Calculations on γ′-Fe4C (+1.6% [110] uniaxial strain) with AM05 yield a net magnetic moment μ of 1.6 μB per atom. With LDA, we obtain for trigonal NbWS3Te (P3m1) (under biaxial strain of -1% in the (0001) plane) an electronic density of states near the Fermi level (within about 0.2 eV) of 0.578 states/eV per atom. In experiments on unstrained NbMn2 (MgZn2 type (C14), P63/mmc), a = 4.891, c = 7.969 Å. With PBE, we obtain for NbMn2 (P63/mmc) (-1% uniaxial strain along [11-20]) a lattice parameter c of 7.911 angstrom, a density of 8.549 g/cm^3, a nearest-neighbor distance averaged over all atoms of 2.500 angstrom, a shortest Mn nearest-neighbour distance of 2.309 angstrom, a longest Mn bond length in the first coordination shell of 2.472 angstrom and a mean lateral strain ε_lat of 0.368 %. With LDA, we obtain for a two-dimensional crystal of Sn2GeSe6 an ionisation energy of 6.0 eV. Calculations on orthorhombic MnAl6 (Cmcm) with PET-OMAD-S (machine-learned potential) yield a V/N of 15 Å³ per atom. Calculations on MgLaInO4 (I4mm) with PBEsol yield a computed energy gap of 1.5 eV. Calculations on monoclinic V4BiO10 (C2/m) with PBE+U yield a V/N of 13 Å³ per atom. With PBE, we obtain for cubic RbPbBr3 (Pm-3m) a V/N of 43 Å³ per atom. Calculations on tetragonal SrCaHfTaO6 (I-4) with r2SCAN (remark: doubtful: it includes the strain energy of another functional's geometry) yield a formation energy of -3.4 eV/atom. Experimentally, TiS2 (C2/m) has a volume of 39.12 Å³/atom (diffraction). With PET-OMat-S (machine-learned potential), we obtain for orthorhombic TiS2 (Pca2_1) a V/N of 18 Å³ per atom. With PBE+D3(BJ), we obtain for monoclinic ZrSnTe4 (P2/m) an electronic density of states near the Fermi level (within about 0.2 eV) of 0.479 states/eV per atom. With PET-OMat-S (machine-learned potential), we obtain for Hf3ZrN4 (Imm2) (+2% uniaxial strain along [010]) a V/N of 12 Å³ per atom. When Si0.5Ge0.5 (alloy, amorphous) is measured, the optical gap is 1.45 eV (film, hydrogenated a-Si,Ge:H, about 50 at.% Ge, glow discharge, Tauc plot). With GW (G₀W₀@PBE), we obtain for zincblende SiGe a computed energy gap of 1.1 eV. Calculations on hexagonal AcN (P6_3mc) (under biaxial strain of -0.75% in the (0001) plane) with r2SCAN yield a V/N of 25 Å³ per atom. With PBEsol, we obtain for CuAu-ordered Ga2PAs (P-4m2) an elastic tensor component C33 of 121.7 GPa, an elastic tensor component C44 of 60.55 GPa, a νH of 0.242, an empirically estimated Vickers hardness of 7.241 GPa, an isotropic aggregate VP of 5.431 km/s and a polycrystalline transverse sound velocity of 3.170 km/s. Calculations on monoclinic Zn6S5Te (Cm) with PBE yield an effective mass of electrons of 0.15 m_e.